Q: What does r2SCAN50 give for In3GaP3As (space group Pm)?
A: The theoretical band gap is 3.4 eV.

Q: What does EAM (force field) give for TaMo5 (space group P2/m, #10) (uniaxially strained by +2% along [100], zero transverse strain) (remark: without LO-TO splitting)?
A: The top optical phonon is 266 cm⁻¹.

Q: What does DFT (PBEsol) give for In2GaAl2P5 (space group I-4m2, #119) (+1.5% [110]/[001] shear strain)?
A: The lowest optical phonon at the zone centre (negative if imaginary) is 58.20 cm⁻¹, the mean electronic relative permittivity is 9.824 and the long-wavelength refractive index (mean over directions) is 3.134.

Q: What does r2SCAN meta-GGA give for Au2Al2SSe3 (space group C2)?
A: The density is 6.294 g/cm³, the mean distance to the nearest neighbour is 2.376 Å, the lattice constant a is 11.94 Å, the lattice constant b is 6.036 Å, the lattice constant c is 6.052 Å and the β of the conventional cell is 119.9 °.

Task: estimate the r2SCAN meta-GGA result for GaBiSSe3 (space group P1, #1).
Answer: hole mass (harmonic mean over directions) 0.571 m_e

Q: What does MACE-MPA-0 (machine-learned potential) give for VIrCo (space group P6_3/mmc, #194) (biaxial ε_∥ = -0.75%, (0001) plane) (remark: without LO-TO splitting)?
A: The top optical phonon is 234 cm⁻¹.

Task: estimate the r2SCAN meta-GGA result for CaMgTe2 (space group R-3m, #166) (biaxial ε_∥ = -1.2%, (0001) plane).
Answer: volume 29 Å³ per atom

Task: estimate the SevenNet-l3i5 (machine-learned potential) result for TiCoSi (space group P4/nmm, #129) (at p = 10 GPa) (remark: without LO-TO splitting).
Answer: top optical phonon 422 cm⁻¹

Q: What does DFT (PBEsol) give for CsIF (space group I4/mmm)?
A: The energy of formation is -1.9 eV per atom.

Q: What does r2SCAN meta-GGA give for CsAgPo (space group P4/nmm, #129) ((001) biaxial strain, ε_∥ = +3%, ε_⊥ = 0)?
A: The energy relative to the unstrained cell is 7.974 meV/atom and the mean in-plane stress, positive in tension is 1.063 GPa.

Q: What does PET-OMAD-S (machine-learned potential) give for Y2SSe2 (space group Immm, #71) (biaxial ε_∥ = +1.5%, (100) plane)?
A: The energy relative to the unstrained cell is 4.655 meV/atom and the mean in-plane stress, positive in tension is 1.707 GPa.

Q: What does r2SCAN meta-GGA give for InSc (space group P4/mmm, #123)?
A: The density of states within about 0.2 eV of the Fermi level is 0.862 states/eV per atom, the Drude plasma energy (mean over directions) is 3.845 eV, the Drude plasma energy (in the basal plane) is 3.750 eV, the Drude plasma energy (along c) is 4.028 eV, the resistivity times mean free path, ρλ (mean over directions) is 15.47 10⁻¹⁶ Ω m² and the resistivity times mean free path, ρλ (in the basal plane) is 16.43 10⁻¹⁶ Ω m².

Q: What does DFT (PBEsol) give for BaSr5S2Se4 (space group Cm, #8)?
A: The energy of formation is -2.1 eV per atom.

As measured, CsO4Br (I41/amd) has a volume of 20.42 Å³/atom (diffraction).
Q: What does DFT-LDA give for CsO4Br (space group I4_1/amd, #141)?
A: The volume is 17 Å³ per atom.

Task: estimate the evGW@r2SCAN result for Cs3Li3P2 (space group R-3m, #166).
Answer: theoretical smallest direct gap 3.134 eV

Experiment gives unstrained BaTiO3 (tetragonal, P4mm) a band gap of 3.3 eV.
Task: estimate the optB86b-vdW result for rhombohedral BaTiO3 (+1.5% axial strain in the [11-20] direction).
Answer: theoretical band gap 2.2 eV